compound; symmetry; method; atomic volume [Å³ per atom]; experimental value
Au8ZnAl2; P-1; PBEsol; 16.7; -
Cu-Hg-Ga compound Cu5Hg2Ga; Fmmm; r2SCAN; 14.2; -
Mg3N2; P63/mmc; r2SCAN; 12.5; -
L12 Pd3Pu; Pm-3m; MACE-MPA-0 (machine-learned potential); 17.9; volume = 16.94 Å³/atom (diffraction)
Sc6MnGa5; Immm; SevenNet-l3i5 (machine-learned potential); 18.6; -
Hf-Ti-Zr-In compound HfTiZr8In2; C2/m; r2SCAN+SOC; 22.2; -
Zn2CdSTeSe; I2_12_12_1; PET-OMat-S (machine-learned potential); 23.5; -
SnY4SiS2; I-4m2; PBEsol; 23.5; -